Simulation summary

Formula, Space group, Case, Method, Remark, Result, expt.
TlK₂SbCl₆, "R3, no. 146", "neutral K vacancy (site 1 of 2), 30 atoms/cell", r²SCAN+D3(BJ), "doubtful: the moment doesn't fit the electron count, so bands are partly filled on this k-mesh", total spin moment ms of the cell 0.778 μB; maximum atom-resolved spin moment 0.156 μB, -
Sn₂PbSSe₂, "I4/mmm, no. 139", -, DFT-HSE06, doubtful: it includes the strain energy of another functional's geometry, E_f -0.44 eV per atom, -
VWRu6, P-6m2, "neutral Ru vacancy (site 1 of 2), 24-atom cell, from the pure elements", DFT-PBEsol, -, E_f 2.63 eV, -
Bi₃AgO₄Br₂(110) surface, "Amm2, no. 38", 7.8 Å thick layer, DFT-HSE06, doubtful: it includes the strain energy of another functional's geometry, surface energy per unit area 0.49 J m⁻², -
InMo₃S₃, "P6₃/m, no. 176", "neutral In self-interstitial, 28 atoms/cell", EV93, doubtful, total spin moment ms of the cell 0.005 μB; maximum atom-resolved spin moment 0.000 μB, -
Mn₃NaO₆(010) surface, "C2/m, no. 12", 12.6 Å thick layer, DFT-HSE06, -, maximum atom-resolved spin moment 3.333 μB, -
BiMgCs(100) surface, "P4/nmm, no. 129", 7.5 Å thick layer, DFT-HSE06, -, E_vac − E_VBM 3.52 eV, -
WMn₃O₆, "R3, no. 146", -, DFT-r2SCAN, -, maximum atom-resolved spin moment 4.266 μB, "ordered moment 4.2 μB (Ni3TeO6-type, for Mn, 5 K, neutron powder diffraction)"
zircon VScO₄, -, -, LDA+U, -, electron band mass 1.09 m₀, -
Pt₂La₅, "C2/c, no. 15", -, PET-OMAD-S (machine-learned potential), -, E_f -0.79 eV per atom, -
Al₂Cu₄Ti₃(11-20) surface, "P-3m1, no. 164", 6.4 Å thick layer, DFT-r2SCAN, -, magnetic moment 0.32 μ_B/atom, -
Zn2SnSe4, I-4, "In substituting for Sn, 1 in 5", vdW-DF, doubtful: it includes the strain energy of another functional's geometry, substitution energy 0.28 eV, -